Formula	Symmetry	System	Method	Remark	Result	expt.
AcO₄V	P2₁/c	(010) facet	r2SCAN+rVV10	-	surface formation energy 0.75 J/m²	-
Co₂Fe₂Ge	R3̄m	-	r2SCAN meta-GGA	-	volume per atom 11.6 Å^3/atom	-
BiCuP₂Te₆	R3̄	gap: HSE06, wavelength: 589, thickness: 500	r2SCAN+rVV10	-	calculated Kane energy E_P of the lowest direct interband transition 0.00 eV	-
GeIn₂N₄Zn	I4̄2m	-	r2SCAN's bands fitted to HSE06's (with spin-orbit coupling)	-	bandgap of the input band structure (HSE06 with SOC) 1.69 eV	-
Mo₄Ta	I4/m	(120) facet	r2SCAN meta-GGA	-	surface formation energy 3.25 J/m²	-
Mg₂N₃Nb	Cmc2₁	-	HSE06 hybrid DFT	-	calculated smallest valence-to-conduction band separation at the same k-point 3.96 eV; calculated band-gap energy (incl. SOC) 3.79 eV	-
Bi₂CaMg₂	P3̄m1	temperature: 300	Boltzmann equation in PBEsol	-	mean κ_L at 300 K (BTE, PBEsol) 3.93 W/(m K); phonon thermal conductivity κ_ph in the direction where it is lowest, from the Boltzmann equation with the PBEsol functional at 300 K 3.81 W/(m K); lattice thermal conductivity anisotropy κ_max/κ_min at 300 K (PBEsol, BTE) 1.09; average phonon linewidth-to-frequency ratio at 300 K from the Boltzmann transport equation with PBEsol 1.72 %; relative contribution of phonon coherences to the lattice thermal conductivity at 300 K (BTE, PBEsol) 1.52 %	thermal conductivity 2.9 W/(m K) (polycrystal, 302 K, less the electrons' part)
InSnBi	I41md	wavelength: 555, thickness: 200	PBEsol, for the best-conducting or the mean polarisation	above a zero of ε1 at 0.51 eV that is too damped to count	lowest plasmon energy ħω_p (highest-conductivity or averaged polarization) 11.55 eV	-
CdMg₂Se₃	Cc	-	r2SCAN's bands fitted to HSE06's (with spin-orbit coupling)	-	bandgap of the input band structure (HSE06 with SOC) 2.76 eV	-
Fe6CoGe	R-3m	(0001) surface	r2SCAN meta-GGA	-	work function Φ 4.61 eV	-
Sr9Bi3N2	P-3m1	-	r2SCAN+rVV10	-	bandwidth of hyperbolic dispersion 0.00 eV; C* (CIE L*C*h) 15; L* value 58.6; a* -7; color coordinate b* -13; smallest principal plasma frequency ħω_p 2.02 eV	-
CoFe₃Nb₂	P6₃/mmc	(112̄0) facet	r2SCAN meta-GGA	-	surface formation energy 2.70 J/m²	-
Mo₄N₃	I4/mmm	-	r2SCAN meta-GGA	-	ΔE_f -0.25 eV atom⁻¹	-
ordered Mg₀.₇₅Zn₀.₂₅Te	P4̄3m	-	perturbation theory (r2SCAN)	-	ε_∞ (AMSET input) 5.6	-
Ca4Se3	R-3m	-	r2SCAN+rVV10	-	spin polarization of the current (negative for minority spin) 0.00 %; v_F (rms) 2.96 10⁵ m/s; smallest unscreened plasma frequency for any polarisation direction 0.59 eV; ρ × λ 134.9 10⁻¹⁶ Ω m²; best-axis resistivity scaling figure of merit ρ_0 × λ 100.0 10⁻¹⁶ Ω m²; ρ_0λ along the worst transport axis 446.8 10⁻¹⁶ Ω m²	-
CoPdSn₄	P4/mmm	-	r2SCAN, with independent particles	-	k_film(193 nm) 2.27; n (film, λ = 193 nm) 1.01; layer thickness d (OD = 3, λ = 193 nm) 50 nm	-
Mg₂Nd₅	C2/c	-	r2SCAN+rVV10	-	ΔE_f -0.03 eV atom⁻¹	-
InGeTe3	R-3	temperature: 300	r2SCAN+rVV10	-	r2SCAN-BTE phonon thermal conductivity at 300 K, maximised over all directions 2.31 W/(m K); mean κ_lat at 300 K with no phonon–isotope scattering (r2SCAN phonon BTE) 1.80 W/(m K); four-phonon scattering fraction for heat-carrying modes at 300 K from the Boltzmann transport equation with r2SCAN 6.3 %; κ-weighted median phonon MFP (r2SCAN, BTE, 300 K) 38.0 nm; BTE-calculated LTC along the a axis at 300 K using r2SCAN 2.31 W/(m K); b-axis κ_l at T = 300 K obtained by solving the BTE with the r²SCAN functional 2.31 W/(m K)	thermal conductivity 1.083 W/(m K) (polycrystal, 300 K, less the electrons' part, total conductivity less the Wiedemann-Franz electronic part)
N₂OS₃	Cc	(221̄) facet	r2SCAN+rVV10	-	surface formation energy 0.15 J/m²	-
Ba2LuBiO6	R-3	-	r2SCANh	-	calculated smallest valence-to-conduction band separation at the same k-point 3.50 eV; ρ_calc 8.15 g/cm^3; energy relative to the most stable decomposition products -101 meV atom⁻¹	-
C-type GaO₉P₃	-	-	r2SCAN meta-GGA	-	ΔE_f -2.29 eV atom⁻¹	-
alpha-CdP₂	-	-	at 0 K, r2SCAN+rVV10	-	largest linear electro-optic coefficient at constant strain 1.89 pm/V; maximum clamped electro-optic figure of merit n³r 50.6 pm/V; max. n³r^S/ε (ε parallel to the field) 4.72 pm/V	-
tetradymite-type Sb₂SeTe₂	-	-	HSE06 hybrid DFT	without spin-orbit coupling	calculated VBM–CBM gap 0.36 eV	band gap 0.34 eV (296 K, optical transmission)
OSn	Cmcm	(150) facet	r2SCAN+rVV10	perhaps lowered by a distortion	surface formation energy 0.25 J/m²	-
Cu₂SeSiTe₂	Cmc2₁	-	r2SCAN meta-GGA	-	BTE-calculated LTC along the a axis at 300 K using r2SCAN 4.92 W/(m K); b-axis κ_l at T = 300 K obtained by solving the BTE with the r²SCAN functional 4.79 W/(m K); lattice thermal conductivity along the c axis at 300 K (BTE, r2SCAN) 5.14 W/(m K); κ-weighted median phonon MFP (r2SCAN, BTE, 300 K) 120.5 nm; mean κ_lat at 300 K with no phonon–isotope scattering (r2SCAN phonon BTE) 5.03 W/(m K); r2SCAN four-phonon scattering fraction for heat-carrying modes at 300 K 13.02 %	-
Ag₃GeTe₄	Pm3̄m	(100) facet	r2SCAN+rVV10	-	surface formation energy 0.44 J/m²	-
Ag2ZnSiS4	Pc	-	G0W0 from r2SCAN, with spin-orbit coupling where it matters, averaged at 300 K, over all directions	-	mean G₀W₀ electron effective mass 0.216 m₀	-
BaO₃Sc	Pm3̄m	-	r2SCAN, from the optical spectrum	-	Drude plasma energy ħω_p 2.52 eV	-
PdSiTi	Pnma	-	r2SCAN meta-GGA	-	bandwidth of hyperbolic dispersion 0.00 eV; C* (CIE L*C*h) 2; L* value 78; a* 1; color coordinate b* 1; solar absorptance α_s (flat surface) 43 %	-
gamma-Na2BeF4	Pnma	-	r2SCAN+rVV10	-	ρ_calc 2.58 g/cm^3; energy relative to the most stable decomposition products -25 meV atom⁻¹; atomisation energy per atom 4.66 eV atom⁻¹	density 2.47 g/cm³
RhHgTl3	C2/m	-	r2SCAN+rVV10	-	net magnetic moment μ 0.00 μB per atom	-
PrRuSi	Pnma	-	Meep, on r2SCAN	-	WGP ER (λ = 365 nm) 33.1 dB; TM transmittance of the wire-grid polarizer at 365 nm 65 %	-